First-principles data

Within WC, cesium cobalt trichloride (P6_3/mmc) is found to have a density of states within about 0.4 eV of the Fermi energy of 0.655 states/eV per atom, a spin polarization ratio near the Fermi energy of -88.85 % and a largest atomic spin magnetic moment of 2.421 μB. When it is measured, the ordered moment is 3.11 μB (single crystal, for Co, neutron diffraction).